DFT results

Calculations on Sr substituting for In (site 2 of 2) in ε-InSe in P-6m2 (1 in 16) with DD-r²SCANH yield a theoretical largest E_g near the Fermi energy of 1.073 eV, a theoretical energy separation between the highest filled and lowest empty states of 1.073 eV, a net μ_spin per cell of 1 μB and a maximum local spin moment of 0.200 μB. Experiment gives undoped InSe (P-6m2) a band gap of 1.31 eV (4 K, near-band-edge photoluminescence peak).

With DSH, we obtain for a neutral Cd vacancy in CdHgZn2S4 in P-42m (32-atom cell) (remark: doubtful: a hybrid seldom loses a moment, so this one has probably kept a false state from its start) a theoretical largest E_g near the Fermi energy of 2.025 eV, a theoretical energy separation between the highest filled and lowest empty states of 0.000 eV, a net μ_spin per cell of 0.000 μB and a maximum local spin moment of 0.000 μB.